Calculated properties

As measured, Zn2GeO4 (R-3) has a refractive index of 1.769 (at 589 nm, middle principal value).
Task: estimate the HSE06+BSE result for Zn2GeO4 (I-42d).
Answer: refractive index at 589 nm including excitonic effects 1.938

Task: estimate the HSE06+BSE result for Zr2La2O7 (C2/m) (+1.5% (001) biaxial strain).
Answer: refractive index at 589 nm including excitonic effects 1.989

Q: What does HSE06+BSE give for SnHfO4 (Cmmm)?
A: The refractive index at 589 nm including excitonic effects is 2.052.

When SiO2 (amorphous) is measured, the refractive index is 1.46 (glass).
Task: estimate the HSE06+BSE result for pyrite-type SiO2 (Pa-3).
Answer: refractive index at 589 nm including excitonic effects 1.975

Experiment gives TaScPb2O6 (perovskite) a refractive index of 2.443 (single crystal, at 700 nm, prism critical angle).
Task: estimate the G0W0+BSE result for TaScPb2O6 (Pmm2).
Answer: refractive index at 589 nm including excitonic effects 2.615

Q: What does G0W0+BSE give for SnH2Br2 (C2/c)?
A: The refractive index at 589 nm including excitonic effects is 1.986.

Experiment gives unstrained BaSiO3 (P212121) a refractive index of 1.67.
Q: What does HSE06+BSE give for BaSiO3 (R-3m) (+1.5% (0001) biaxial strain)?
A: The refractive index at 589 nm including excitonic effects is 1.975.

Task: estimate the HSE06+BSE result for ordered Sn0.75Si0.25O2 (C222).
Answer: refractive index at 589 nm including excitonic effects 1.948

Task: estimate the G0W0+BSE result for KYHfTiO6 (F-43m) (at 2 GPa).
Answer: refractive index at 589 nm including excitonic effects 2.242

Q: What does HSE06+BSE give for Li2SOH2 (Pmn2_1)?
A: The refractive index at 589 nm including excitonic effects is 1.917.

Experiment gives Kr (solid, Fm-3m) at ambient pressure a refractive index of 1.346 (at 546.1 nm, solid at the triple point).
Task: estimate the HSE06+BSE result for Kr (Fm-3m) (pressurized to 8 GPa).
Answer: refractive index at 589 nm including excitonic effects 1.762

Q: What does G0W0+BSE give for Hf2SnSrO6 (R3)?
A: The refractive index at 589 nm including excitonic effects is 2.100.

Task: estimate the HSE06+BSE result for Zn3Ga3Si2TaO14 (P321).
Answer: refractive index at 589 nm including excitonic effects 1.946

Task: estimate the HSE06+BSE result for 2H-CuScO2 (P6_3/mmc) (+3% shear deformation between [11-20] and [1-100]).
Answer: refractive index at 589 nm including excitonic effects 2.500

In the lab, MgH2 (alpha, rutile type, P42/mnm) shows a refractive index of 1.95 (at 589.3 nm, in the basal plane, optical measurement).
Q: What does HSE06+BSE give for gamma-MgH2 (Pbcn)?
A: The refractive index at 589 nm including excitonic effects is 2.195.

Task: estimate the HSE06+BSE result for HfMg2GeO6 (R3) (uniaxial strain ∥ [0001]: +3.6%).
Answer: refractive index at 589 nm including excitonic effects 2.006

Q: What does G0W0+BSE give for ordered Ge1.5Si1.5N4 (R3) (+1.5% (0001) biaxial strain)?
A: The refractive index at 589 nm including excitonic effects is 2.270.

In the lab, BiOBr (layered BiOBr, P4/nmm) shows a refractive index of 2.2 (nanostructure, at 1550 nm, in the basal plane, spectral ellipsometry).
Task: estimate the HSE06+BSE result for tetragonal BiOBr (P4/nmm).
Answer: refractive index at 589 nm including excitonic effects 2.713

Q: What does HSE06+BSE give for ZrYNO2 (I2_12_12_1) (pressurized to 8 GPa)?
A: The refractive index at 589 nm including excitonic effects is 2.450.

Task: estimate the G0W0+BSE result for Ge2H12B2N2 (P2_1/c) (pressurized to 1 GPa).
Answer: refractive index at 589 nm including excitonic effects 1.910

Task: estimate the HSE06+BSE result for ordered Mg0.75Zn0.25S (P-43m).
Answer: refractive index at 589 nm including excitonic effects 2.293

Task: estimate the HSE06+BSE result for TiHfCd2O6 (R3) (uniaxial strain ∥ [0001]: +1.5%).
Answer: refractive index at 589 nm including excitonic effects 2.303

Q: What does HSE06+BSE give for SrZnGe2O6 (R-3)?
A: The refractive index at 589 nm including excitonic effects is 1.871.

Q: What does G0W0+BSE give for Hf2La2O7 (C2/m)?
A: The refractive index at 589 nm including excitonic effects is 1.958.